| formula | space group | system | functional | remark | result | observed |
|---|---|---|---|---|---|---|
| SnGeS₂Se₂ | - | two-dimensional crystal | r2SCAN | - | ionization energy 6.15 eV | - |
| monoclinic TaNb₂VO₈ | P2/m, #10 | - | MACE-MPA-0 (machine-learned potential) | without LO-TO splitting | highest zone-center phonon frequency 691 cm-1 | - |
| rhombohedral V₂Ti₃CN₄ | R-3m, #166 | - | MACE-MPA-0 (machine-learned potential) | - | bulk modulus 242 GPa | - |
| hexagonal MoWS₂Se₂ | P-6m2, #187 | ε_biax = +1% in the (0001) plane, all other strains zero | PBE+D3(BJ) | without LO-TO splitting | highest zone-center phonon frequency 419 cm-1 | - |
| cubic KCl | Fm-3m, #225 | at 3 gigapascals | r2SCAN+D3(BJ) | - | mean electron effective mass 0.43 m_e | KCl (Fm-3m) at ambient pressure: electron mass 0.922 m_e (polaron mass, low temperature, cyclotron resonance) |
| trigonal GeBi₄Te₇ | P-3m1, #164 | uniaxial [1-100] strain of -2.25%, laterally clamped | HSE06@PBE | - | theoretical smallest direct gap 0.634 eV | unstrained GeBi4Te7 (P-3m1): band gap 0.21 eV (powder, temperature dependence of resistivity in the intrinsic region) |
| GaAlP2 | P3m1 | - | PBE | - | hole mass (harmonic mean over directions) 0.312 m_e | - |
| monoclinic GaIn₂P₃ | Cm, #8 | - | PBEsol | - | theoretical band gap 0.82 eV | - |
| cotunnite-type PbF₂ | - | +3.6% (001) biaxial strain | PBEsol | - | lattice constant a 6.622 Å; lattice constant b 3.996 Å; lattice constant c 7.414 Å; density 8.302 g/cm³; mean distance to the nearest neighbour 2.412 Å; shortest distance from F to its first shell of neighbours 2.380 Å | PbF2 (cotunnite (alpha), Pnma): a = 6.447, b = 3.902, c = 7.651 Å (powder, 300 K, Pnma setting, x-ray diffraction, on the paper's own axes); unstrained PbF2 (orthorhombic, Pnma): density 8240 kg/m³ (298 K) |
| VGe2As | R3m | - | r2SCAN+rVV10 | - | density of states within about 0.2 eV of the Fermi level 0.575 states/eV per atom; mean Fermi velocity 2.975 10⁵ m/s | - |
| tetragonal RuSrBaO₄ | I4mm, #107 | ε_biax = -4.5% in the (001) plane, all other strains zero | PBEsol | - | density of states within about 0.2 eV of the Fermi level 0.383 states/eV per atom; energy relative to the unstrained cell 79.41 meV/atom; mean in-plane stress, positive in tension -22.92 GPa | - |
| hexagonal ZnMgSe₂ | P6₃mc, #186 | +3.6% (0001) biaxial strain | PBE+D3 | - | theoretical smallest direct gap 1.267 eV | - |
| cubic K2SnCl6 | Fm-3m | +1.5% biaxial strain in the (001) plane | PBE | - | energy relative to the unstrained cell 0.461 meV/atom; mean in-plane stress, positive in tension 0.234 GPa | - |
| tetragonal AlAuS₂ | P4/mmm, #123 | - | rev-vdW-DF2 | - | formation energy -0.41 eV/atom | - |
| orthorhombic SnS | Pnma, #62 | - | PBE0 | - | theoretical smallest direct gap 1.984 eV | smallest direct gap 1.3 eV (orthorhombic) |
| tetragonal Zn₅MgSb₄ | P-42m, #111 | - | PET-OMat-S (machine-learned potential) | - | volume 26.7 Å³/atom | - |
| Ag5NiSn2 | Pmm2 | - | PBE | - | density 9.482 g/cm³; mean distance to the nearest neighbour 2.854 Å; lattice constant a 4.705 Å; lattice constant b 5.900 Å; lattice constant c 5.270 Å; mean distance from the Ni site to its 12 nearest neighbours 2.936 Å | - |
| hexagonal PbSe | P6₃/mmc, #194 | - | LAK | doubtful: it includes the strain energy of another functional's geometry | energy relative to the Cmcm structure 6.15 meV/atom | - |
| theta-Al₂O₃ | C2/m, #12 | +3% (001) biaxial strain | rigid-ion Morse (force field) | - | energy relative to the unstrained cell 18.29 meV/atom; mean in-plane stress, positive in tension 11.04 GPa | - |
| B20 CoSi | - | - | PET-OMat-S (machine-learned potential) | - | longitudinal speed of sound in a polycrystal 7.485 km/s; transverse speed of sound in a polycrystal 4.178 km/s; elastic Debye temperature 625.4 K | Debye temperature 625 K (single crystal, from elastic constants, from measured low-temperature elastic constants) |
| monoclinic SnSi₃O₈ | C2/m, #12 | +1% uniaxial deformation along [010] | HSE06@PBE | - | theoretical band gap 4.92 eV | - |
| orthorhombic Co₃Ru₅MoNb₃ | Pmm2, #25 | -1% uniaxial deformation along [001] | MACE-MPA-0 (machine-learned potential) | - | volume 14.3 Å³/atom | - |
| Al3B3N4Sb2 | P3m1 | - | PBE+D3(BJ) | - | formation energy 0.08 eV/atom | - |
| NiAs-type SnPt | - | - | PBE | - | lowest optical phonon at the zone centre (negative if imaginary) 69.90 cm⁻¹ | - |